Calculated properties

DFT-r2SCAN run on MnAuO₂ [R3̄m, No. 166] finished: average volume per atom = 12.5 A^3/atom
DFT-r2SCAN run on CuAg₂SiS₂Se₂ [C2, No. 5] finished: average volume per atom = 21.6 A^3/atom
TM run on FeSi₂ (iron disilicide) [I4/mmm, No. 139] finished: average volume per atom = 11.4 A^3/atom; vs experiment: FeSi2 (P4/mmm): volume = 12.88 Å³/atom (diffraction)
DFT-PBEsol run on PdPtSi₄ [R3̄m, No. 166] finished: average volume per atom = 16.0 A^3/atom
PET-OMat-S (machine-learned potential) run on FeCuSb [P4/nmm, No. 129] finished: average volume per atom = 16.0 A^3/atom
DFT-PBEsol run on CmS₂ [Fm3̄m, No. 225] finished: average volume per atom = 22.0 A^3/atom
PET-OMat-S (machine-learned potential) run on Zn₃MgS₂TeSe [Pm, No. 6] finished: average volume per atom = 24.0 A^3/atom
MS0 run on Au₆PtAg [I4/mmm, No. 139] finished: average volume per atom = 16.5 A^3/atom
vdW-DF3-opt2 run on Al₄Pd₅Hf [P4/mmm, No. 123] finished: average volume per atom = 14.9 A^3/atom
DFT-PBEsol run on CeAs₅ [P2₁/m, No. 11] finished: average volume per atom = 21.5 A^3/atom
DFT-r2SCAN run on Mn₄PdFe₄ [I4/mmm, No. 139] finished: average volume per atom = 13.8 A^3/atom
PET-OMat-S (machine-learned potential) run on Na₃BrI₂ [Cm, No. 8], P1 ordering finished: average volume per atom = 42.6 A^3/atom